alpha-NaVO3; rVV10; formation energy from the elements -2.47 eV atom⁻¹ [expt.: formation enthalpy = -1151 kJ/mol (298 K)]
rock-salt EuS (Fm-3m); PBE+D3; incompressibility 57 GPa [expt.: bulk modulus = 61 GPa (cubic)]
pyrophanite (MnTiO3) (#148); optB86b-vdW; V/N 10.7 Å³/atom [expt.: volume = 10.89 Å³/atom (diffraction)]
Nb2CAs MAX phase (#194); HSE (remark: the same as without the splitting, since it is a metal in HSE06); highest zone-centre mode frequency (LO/TO splitting included) 630 cm^-1